Calculated properties

Sc4SiSe3 [I4/mmm], (100) surface, 8.1 Å film by r2SCAN => surface energy 0.62 J/m²
BaRhAl6 [P4/mmm], Ga substituting for Al (next to 5 Al), 1 in 24 by HSE06 => substitution energy -0.47 eV
In6PAs5 [R3] by HSE06 => calculated widest gap near the Fermi level 0.643 eV, calculated gap between filled and empty levels 0.643 eV
NbCu2 [P6/mmm] by r²SCAN+SOC => calculated band gap 0.00 eV
Fe3ZnAl4 [P4/mmm], Ga substituting for Zn, 1 in 4 by PBEsol+DMFT => largest lasting moment of a d shell in the paramagnet 1.237 μB, largest instantaneous moment of a d shell 1.986 μB
HfNb2Ge, (001)-oriented film, about 8 Å thick (on the ordered crystal's own axes) by vdW-DF-C09 => calculated band gap 0.00 eV
Sc3Ni4Ge2Si2 [Immm], Ge_Si^0 defect, 33-atom cell, from the pure elements by PBEsol => defect formation energy 0.49 eV
Sc5Ni2Bi [I4/mcm], V_Bi^0 defect, 32-atom cell by PBEsol+DMFT => largest lasting moment of a d shell in the paramagnet 0.040 μB, largest instantaneous moment of a d shell 1.025 μB
Sc2ZrN2 [R-3m], (11-20) surface plane, 11.2 Å film by PET-OMat-S (machine-learned potential) => surface energy 1.69 J/m²
Ni3N [P6_322], P_N defect, 16.7% P by HSE06 => density of states within about 0.4 eV of the Fermi level 0.378 states/eV per atom
Pt5Ni4 [C2/m], (001) surface plane, 7.6 Å film by HISS => net moment 0.73 μB per atom
CoPt [P4/nmm] by MEAM (force field) => volume 13.3 Å³ per atom [measured: CoPt (P4/mmm): volume = 13.34 Å³/atom (diffraction)]